[BEEF-vdW] beta-Cs2O4S: volume per atom = 22 Å³/atom [observed: volume = 20.13 Å³/atom (diffraction)]
[vdW-DF-cx] CsCl-type AuSc: volume per atom = 19 Å³/atom [observed: volume = 19.14 Å³/atom (diffraction)]
[vdW-DF-cx] monoclinic GdH2NO5 (space group No. 4): volume per atom = 10 Å³/atom [observed: volume = 10.11 Å³/atom (296 K, diffraction)]
[revPBE+D3] brannerite-type MgO6V2: volume per atom = 11 Å³/atom [observed: volume = 11.28 Å³/atom (diffraction)]
[PBE+D3] B1 NSc: volume per atom = 11 Å³/atom [observed: volume = 10.94 Å³/atom (diffraction)]
[r²SCAN+rVV10] orthorhombic Ba2InSmTe5 (space group No. 36): volume per atom = 37 Å³/atom [observed: volume = 35.76 Å³/atom (153 K, diffraction)]
[optB88-vdW] tetragonal Cr5Ge3 (space group No. 140): volume per atom = 13 Å³/atom
[r²SCAN+D4] Heusler GaNi2Ti: volume per atom = 12 Å³/atom [observed: volume = 12.71 Å³/atom (diffraction)]
[revPBE+D3] AgBiBr6Cs2 double perovskite: volume per atom = 37 Å³/atom
[r²SCAN+rVV10] monoclinic Ca2H2Mg5O24Si8 (space group No. 12): volume per atom = 11 Å³/atom [observed: volume = 11.04 Å³/atom (diffraction)]
[GGA-PBEsol] antifluorite Rb2O (space group Fm-3m): volume per atom = 25 Å³/atom [observed: volume = 25.52 Å³/atom (diffraction)]
[HSE] triclinic B4Be4Na2O11 (space group No. 1): volume per atom = 10 Å³/atom
[PET-MAD (a learned potential that was trained on r²SCAN), at its own relaxed structure and not DFT's] InSb-I: volume per atom = 35 Å³/atom [observed: volume = 33.85 Å³/atom (diffraction)]
[PET-OMat (a learned potential that was trained on PBE), at its own relaxed structure and not DFT's] tetragonal As2U (space group No. 129): volume per atom = 21 Å³/atom [observed: volume = 21.15 Å³/atom (diffraction)]
[HSE] andradite (Ca3Fe2O12Si3): volume per atom = 11 Å³/atom [observed: volume = 10.97 Å³/atom (293 K, diffraction)]
[HSEsol] iridarsenite (As2Ir): volume per atom = 17 Å³/atom [observed: volume = 17.34 Å³/atom (diffraction)]